Simulation summary

C13H14N2O4S2 (P21) | r²SCAN+rVV10 shifted to the HSE06 gap | refractive index at 589 nm (along b): 1.75 | refractive index at 589 nm (at 21° from c): 1.80 | refractive index at 589 nm (at 20° from a): 1.86
SrMg3SnN4 (Cm) | r²SCAN shifted to the HSE06 gap | refractive index at 589 nm (along b): 2.51 | refractive index at 589 nm (along a): 2.51 | refractive index at 589 nm (perpendicular to the ab plane): 2.57
Br7Cu7P12S9 (P63mc) | r²SCAN shifted to the HSE06 gap | refractive index at 589 nm (across c): 2.72 | refractive index at 589 nm (along c): 2.47
Sr2CaPbSe4 (P2/m) | r²SCAN+rVV10 shifted to the HSE06 gap | refractive index at 589 nm (along a): 2.64 | refractive index at 589 nm (perpendicular to the ab plane): 2.68 | refractive index at 589 nm (along b): 2.69
BiNbO4 (C2/c) | r²SCAN shifted to the HSE06 gap | refractive index at 589 nm (along b): 2.41 | refractive index at 589 nm (at 61° from a): 2.51 | refractive index at 589 nm (at 21° from c): 2.61
HBO2 (P21/c) | r²SCAN+rVV10 shifted to the HSE06 gap | refractive index at 589 nm (at 36° from c): 1.47 | refractive index at 589 nm (along b): 1.58 | refractive index at 589 nm (at 31° from a): 1.61; vs experimental value: refractive index = 1.57 (at 589 nm, middle principal value)
B2O5Sr2 (Immm) | r²SCAN shifted to the HSE06 gap | refractive index at 589 nm (along a): 1.54 | refractive index at 589 nm (along b): 1.61 | refractive index at 589 nm (along c): 1.61
AgCaCl6Pu (P-31c) | r²SCAN+rVV10 shifted to the HSE06 gap | refractive index at 589 nm (across c): 1.79 | refractive index at 589 nm (along c): 1.74